Calculated properties

| compound | symmetry | measured | functional | lattice constant a [Å] | lattice constant b [Å] | lattice constant c [Å] | cell angle β [degrees] |
|---|---|---|---|---|---|---|---|
| alpha-BiB3O6 | C2 | a = 7.116, b = 4.993, c = 6.508 Å (monoclinic, crystal structure from earlier work, on the paper's own axes) | optB88-vdW | 7.228 | 4.922 | 6.553 | 104.88 |